{"compound": "PSb2Y3", "space_group": "I4/mmm, #139", "method": "r2SCAN", "average volume per atom [Å³/atom]": 27.6}
{"compound": "Li4ReS6W", "space_group": "R-3, #148", "system": "1 + 1 superlattice", "method": "r2SCAN", "average volume per atom [Å³/atom]": 15.0}
{"compound": "beta-HgS", "method": "Stillinger-Weber (force field)", "average volume per atom [Å³/atom]": 25.1, "experimental value": "volume 25.05 Å³/atom (diffraction)"}
{"compound": "Y2Co3RuSi4", "space_group": "P-4m2", "method": "r2SCAN", "remark": "doubtful", "average volume per atom [Å³/atom]": 15.1}
{"compound": "CuAu-ordered CuInS2", "space_group": "P-4m2", "method": "LDA", "average volume per atom [Å³/atom]": 20.3, "experimental value": "CuInS2 (I-42d): volume 21.22 Å³/atom (diffraction)"}
{"compound": "VPdPt", "space_group": "Pmmn", "system": "2 + 2 superlattice", "method": "r2SCAN", "average volume per atom [Å³/atom]": 14.3}
{"compound": "BrClIn2", "space_group": "P4/mmm, #123", "system": "1 + 1 superlattice", "method": "HISS", "average volume per atom [Å³/atom]": 35.1}
{"compound": "NdCo2In", "space_group": "Pmma", "method": "PBEsol", "average volume per atom [Å³/atom]": 17.7}
{"compound": "CoMnNiPd", "space_group": "R-3m, #166", "system": "2 + 2 superlattice", "method": "PBEsol", "average volume per atom [Å³/atom]": 11.6}
{"compound": "TaV4Zr", "space_group": "F-43m, #216", "system": "1 + 1 superlattice", "method": "PBEsol", "average volume per atom [Å³/atom]": 15.2}
{"compound": "CdPb2S2Se2Sn", "space_group": "Pm, #6", "system": "3 + 3 superlattice", "method": "MACE-MPA-0 (machine-learned potential)", "average volume per atom [Å³/atom]": 26.3}
{"compound": "Au2NiZn", "space_group": "P4/mmm, #123", "method": "PBEsol", "average volume per atom [Å³/atom]": 14.3}
{"compound": "CVMo", "space_group": "P3m1", "system": "1 + 1 superlattice", "method": "PET-MAD-S 1.6 (machine-learned potential)", "average volume per atom [Å³/atom]": 11.6}
{"compound": "wurtzite HgTe", "method": "HSE06", "average volume per atom [Å³/atom]": 35.5, "experimental value": "HgTe (F-43m): volume 33.50 Å³/atom (diffraction)"}
{"compound": "F4KLa", "space_group": "P4/mmm, #123", "method": "PBEsol", "average volume per atom [Å³/atom]": 16.8}
{"compound": "MgZnC2N4", "space_group": "R-3m", "system": "1 + 1 superlattice", "method": "PET-OMAD-S (machine-learned potential)", "average volume per atom [Å³/atom]": 10.7}
{"compound": "Cd2CsRbSb2", "space_group": "P4mm, #99", "method": "r2SCAN", "average volume per atom [Å³/atom]": 36.1}
{"compound": "Au2Cd2ScY", "space_group": "P4/mmm, #123", "system": "1 + 1 superlattice", "method": "PBEsol", "average volume per atom [Å³/atom]": 20.3}
{"compound": "Mo2Re2TaTi", "space_group": "Pm, #6", "system": "2 + 2 superlattice", "method": "PBEsol", "average volume per atom [Å³/atom]": 16.3}
{"compound": "AlMgY4Zn2", "space_group": "P4/mmm, #123", "system": "2 + 2 superlattice", "method": "r2SCAN", "average volume per atom [Å³/atom]": 24.1}
{"compound": "CaP2Pb", "space_group": "I-42d, #122", "method": "HSE06", "average volume per atom [Å³/atom]": 29.7}
{"compound": "AlCaPd2", "space_group": "Pmmn, #59", "method": "MACE-MPA-0 (machine-learned potential)", "average volume per atom [Å³/atom]": 20.5}
{"compound": "wurtzite GaN", "space_group": "P63mc", "method": "PET-MAD-S 1.6 (machine-learned potential)", "average volume per atom [Å³/atom]": 11.4, "experimental value": "volume 11.52 Å³/atom (diffraction)"}
{"compound": "SnSiC", "space_group": "I-4m2", "method": "vdW-DF2", "average volume per atom [Å³/atom]": 18.6}